First-principles data

Crystal, Space group, System, measured, Theory, Result
Ba2Al2GeSi, Pmm2, -, -, PBEsol with the coupling to phonons, electronic heat capacity coefficient γel 15.90 mJ/(mol K²)
BiGeAsO₆, "P312, No. 149", -, -, DFT-r2SCAN, mh* along the heaviest direction 0.79 m_e; energy separation between the highest and second-highest valence bands at the VBM k-point 1.51 eV; smallest splitting between the lowest and next conduction bands near the conduction band minimum 1.25 eV; smallest energy separation to the next band among states near the valence band maximum 1.32 eV
BaBeSiO₄, "R3, No. 146", -, -, DFT-r2SCAN, bulk modulus 96 GPa
Lu₂CdIn₄Sn, "I4/mmm, No. 139", -, -, r2SCAN+rVV10, density 9.32 g/cm³; signed distance to the hull of all other phases (positive above) 24 meV per atom; E_coh 3.48 eV/atom; N(EF) 0.36 per eV per atom
MgIrH, "P4/mmm, No. 123", -, -, DFT-r2SCAN, density 11.02 g/cm³; signed distance to the hull of all other phases (positive above) 91 meV per atom; E_coh 4.05 eV/atom; N(EF) 0.28 per eV per atom
LiZnPS₄ (lithium zinc thiophosphate), "I4̄, No. 82", -, -, optB86b-vdW, density 2.62 g/cm³; signed distance to the hull of all other phases (positive above) 3 meV per atom
ordered Ta₀.₅Nb₀.₅S₃, "P1̄, No. 2", -, -, "r2SCAN+rVV10, averaged at 300 K", average hole effective mass 1.85 m_e
La₂ZnO₄, "I4/mmm, No. 139", -, -, "an optimally tuned hybrid (PBE-based, with a spin-orbit correction)", calculated difference between the minimum direct gap and the fundamental gap with the optimally tuned hybrid functional 0.90 eV
ZnInGaSe₄, "I4̄, No. 82", -, -, DFT-r2SCAN, ΔEf -0.8 eV/atom
AgHgVO4, C2, -, "volume = 14.04 Å³/atom (293 K, diffraction)", r2SCAN+rVV10, average volume per atom 14 A^3/atom
Zr4PdZn, Cmmm, "wavelength: 633, thickness: 10", -, "PBE, from the optical spectrum", intraband plasma frequency 3.11 eV
ordered PtIn₁.₅Al₀.₅, "Pn3̄m, No. 224", -, -, DFT-r2SCAN, ΔEf -0.6 eV/atom
L12-ordered CuAu₃, -, -, -, DFT-PBEsol, λ⟨ω²⟩ 24 meV²; ωln 8.9 meV
ZrGeTe₃Se, "P2₁/m, No. 11", -, -, DFT-r2SCAN, hole effective mass in the lightest direction 0.18 m_e; mh* along the heaviest direction 17.86 m_e; valence-band DOS effective mass 1.19 m_e; energy separation between the highest and second-highest valence bands at the VBM k-point 0.72 eV; smallest energy separation to the next band among states near the valence band maximum 0.46 eV; magnitude of the exchange splitting of the valence band edge 0.00 eV
Li3CoF5, P21, -, -, DFT-HSE06, average volume per atom 9 A^3/atom
SnF, "R3̄m, No. 166", -, -, vdW-DF-cx, density 5.68 g/cm³; signed distance to the hull of all other phases (positive above) 206 meV per atom; N(EF) 0.08 per eV per atom